Computed values

crystal & symmetry & case & theory & volume [Å3/atom] & experiment \\
\hline
Al₄In₂AsPSb₄ & Cm & - & DFT-HSE06 & 28 & - \\
PtSnS₂Se₂ & P3m1 & - & r²SCAN+D3(BJ) & 22 & - \\
CuPN₂ & I-42d & -2.4% strain applied along the [001] axis & DFT-PBEsol & 9 & - \\
In₂Pt₃W & P4/mmm & - & AM05 & 16 & - \\
half-Heusler RuTaSb & - & +3.6% strain applied along the [001] axis & DFT-PBEsol & 19 & - \\
RhMn₂B₂ & Cmmm & - & DFT-HSE06 & 11 & - \\
Al₄PAsSb₂ & I-4 & - & PET-MAD-S 1.6 (machine-learned potential) & 25 & - \\
MgZrZn & P4/nmm & +1.2% biaxial strain in the (001) plane & DFT-HSE06 & 20 & - \\
MnTi₃ & Immm & at p = 3 GPa & PET-OMAD-S (machine-learned potential) & 14 & - \\
RhNaCs₂F₆ & Fm-3m & - & DFT (LDA) & 15 & - \\
Mg₄SiGeO₈ & F-43m & - & DFT (LDA) & 9 & - \\
HgBa₂S₂Br₂ & C2/m & - & DFT-r2SCAN & 38 & - \\
Ge9C & R3m & +1.6% uniaxial strain along [0001] & r²SCAN+rVV10 & 21 & - \\
baddeleyite-type NbNO & P2₁/c & - & SevenNet-0+D3(BJ) (machine-learned potential) & 11 & volume 10.65 Å³/atom (diffraction) \\
In3BP4 & P-4m2 & - & GFN1-xTB (tight binding) & 23 & - \\
SnLiRbCl₆ & P312 & (0001) plane strained biaxially by +0.8% & DFT-PBEsol & 30 & - \\
SnAl₂Si₃O₁₁ & P1 & - & r²SCAN+rVV10 & 13 & - \\
MgO & - & +1.5% strain applied along the [111] axis & PET-OMat-S (machine-learned potential) & 10 & unstrained MgO (Fm-3m): volume 9.34 Å³/atom (296 K, diffraction) \\
Ag₄SiGeSe₂S₄ & Cm & - & SevenNet-l3i5 (machine-learned potential) & 24 & - \\
Cu₄PdHf & F-43m & - & DFT-PBEsol & 13 & - \\
InCu₂BTeSe₃ & P1 & - & PET-MAD-S 1.6 (machine-learned potential) & 22 & - \\
PtRu₃Gd₂ & R-3m & - & SevenNet-0 (machine-learned potential) & 18 & - \\
SnLaCd & P6₃/mmc & - & DFT-HSE06 & 28 & - \\
rock-salt PbSe & Fm-3m & - & DFT-HSE06 & 29 & volume 28.45 Å³/atom (120 K, diffraction) \\